Simulation summary

Crystal; Symmetry; System; Method; Remark; Result; experimental value
rhombohedral KLiNb2O6; R3m; -; HSE06@PBE; -; computed minimum direct band gap 3.943 eV; -
hcp Mg; P63/mmc; -; DFT (PBE); -; DOS near E_F (about ±0.2 eV) 0.377 states/eV per atom; -
rhombohedral Bi2FeAlO6; R3; -; LAK; "not the ground state; doubtful"; directional harmonic mean hole mass ⟨1/m_h*⟩⁻¹ 2.470 mₑ; -
orthorhombic Cu6GaGe; Pmm2; -; DFT (PBEsol); -; "calculated density 8.955 g cm⁻³; mean nearest-neighbour (NN) spacing 2.561 Å; length of lattice vector a 4.169 Å; b-axis lattice constant 5.181 Å; c-axis lattice parameter 4.495 Å; average of the 12 shortest interatomic distances from the Ge site 2.581 Å"; -
rhombohedral PtCu3; R-3m; -; SevenNet-l3i5 (machine-learned potential); -; atomic volume 13.2 A^3/atom; -
trigonal WMoSe4; P-3m1; -1.5% (0001) biaxial strain; rev-vdW-DF2; -; lattice strain perpendicular to the (0001) planes 0.710 %; -
monoclinic GaAl2BAs4; Cm; at a pressure of 3 GPa; DFT (PBE); -; "b-axis lattice constant 3.750 Å; c-axis lattice parameter 6.425 Å; calculated density 4.435 g cm⁻³; mean nearest-neighbour (NN) spacing 2.297 Å; shortest bond length from Ga to its first coordination sphere 2.383 Å; maximum first-shell bond length around gallium 2.469 Å"; -
rhombohedral Al2PAs; R3m; -; PET-OMat-S (machine-learned potential); -; lowest zone-centre optic mode frequency (negative when imaginary) 86.56 cm⁻¹; -
wurtzite InN; P63mc; -1.2% biaxial strain in the (11-20) plane; MACE-MPA-0 (machine-learned potential); without LO-TO splitting; ω_max(Γ) 557 cm⁻¹; InN (F-43m): highest zone-centre phonon = 457 cm⁻¹ (film, Raman scattering)
monoclinic Ni4Cd3Si3; Pm; -; DFT (PBEsol); -; "length of lattice vector a 5.468 Å; b-axis lattice constant 3.885 Å; c-axis lattice parameter 6.817 Å; calculated density 7.525 g cm⁻³; mean nearest-neighbour (NN) spacing 2.395 Å; interaxial angle β in the conventional cell 90.22 °"; -
hexagonal SnGe; P63mc; -; LAK; -; heat of formation 0.05 eV atom⁻¹; -
orthorhombic VNbO4; Cmmm; -; DFT (PBE); -; "DOS near E_F (about ±0.2 eV) 0.560 states/eV per atom; spin polarization near the Fermi level 84.44 %; max. atomic spin moment m_s 1.599 Bohr magnetons"; -
Sr2N; R-3m; +1% uniaxial strain along [0001]; PET-OMAD-S (machine-learned potential); -; atomic volume 30.8 A^3/atom; -
Zr2Ni; I4/mcm; at 4.5 GPa; DFT (r2SCAN); -; DOS near E_F (about ±0.2 eV) 0.880 states/eV per atom; -
hexagonal K8CrO6; P63cm; -; DFT (r2SCAN); -; magnetization M 0.13 Bohr magnetons per atom; -
orthorhombic aluminium niobate (AlNbO4); Pbcn; -2.4% (001) biaxial strain; PBE0; -; computed E_g 4.98 eV; -